{"formula": "NaCl-type GaTe", "case": "+2.25% biaxial strain in the (001) plane", "xc": "optPBE-vdW", "mean density of states in a window of roughly ±0.2 eV centred on E_F [states/eV per atom]": 0.496, "⟨v_F⟩ [10⁵ m/s]": 9.143, "E(ε) − E(0) [meV per atom]": 5.549, "half-trace of the in-plane stress tensor (compression negative) [GPa]": 1.542}
{"formula": "Al₂TeSe₄", "sg": "I4/m, tetragonal", "case": "at 0.5 GPa", "xc": "PBEsol", "remark": "without LO-TO splitting", "maximum zone-center phonon frequency (no LO-TO splitting) [cm^-1]": 405}
{"formula": "intermetallic NiSn₂", "sg": "Fm-3m, cubic", "xc": "r2SCAN", "formation enthalpy [eV atom⁻¹]": -0.13}
{"formula": "wurtzite BeS", "sg": "P63mc", "case": "+2% biaxial strain in the (0001) plane, other dimensions held", "experimental value": "unstrained BeS (F-43m): band gap = 5.5 eV", "xc": "DD-RSH-CAM", "computed E_g [eV]": 5.45}
{"formula": "intermetallic Cu₂In", "sg": "Fd-3m, cubic", "xc": "r2SCAN", "frequency of the lowest Γ-point optical mode (negative values denote imaginary frequencies) [cm^-1]": 72.24}
{"formula": "RbSbF6", "sg": "Fm-3m", "xc": "PET-MAD-S 1.6 (machine-learned potential)", "formation enthalpy [eV atom⁻¹]": -2.75}
{"formula": "In₆PN₄Sb", "sg": "P3m1, trigonal", "xc": "HSE06", "computed E_g [eV]": 0.00}
{"formula": "wurtzite GaP", "sg": "P6₃mc, hexagonal", "case": "+1.5% biaxial strain in the (11-20) plane, other dimensions held", "experimental value": "unstrained GaP (zinc blende, F-43m): highest zone-centre phonon = 367 cm⁻¹ (Raman spectroscopy)", "xc": "r2SCAN", "remark": "without LO-TO splitting", "maximum zone-center phonon frequency (no LO-TO splitting) [cm^-1]": 358}
{"formula": "intermetallic Ti₂RuAgAl₂", "sg": "P-6m2, hexagonal", "xc": "PBEsol", "bulk modulus [GPa]": 148}
{"formula": "InGeTe2", "sg": "R-3m", "xc": "vdW-DF", "frequency of the lowest Γ-point optical mode (negative values denote imaginary frequencies) [cm^-1]": -33.04}
{"formula": "sodium thallium niobium oxide Na₂TlNbO₄", "sg": "I-42m, tetragonal", "case": "-3% biaxial strain in the (001) plane", "xc": "HSE06", "computed min. direct gap [eV]": 4.555}
{"formula": "silver bismuth oxide AgBi₃O₆", "sg": "P2/m, monoclinic", "xc": "r2SCAN", "remark": "doubtful", "direction-averaged hole mass m_h (harmonic mean) [m0]": 2.787}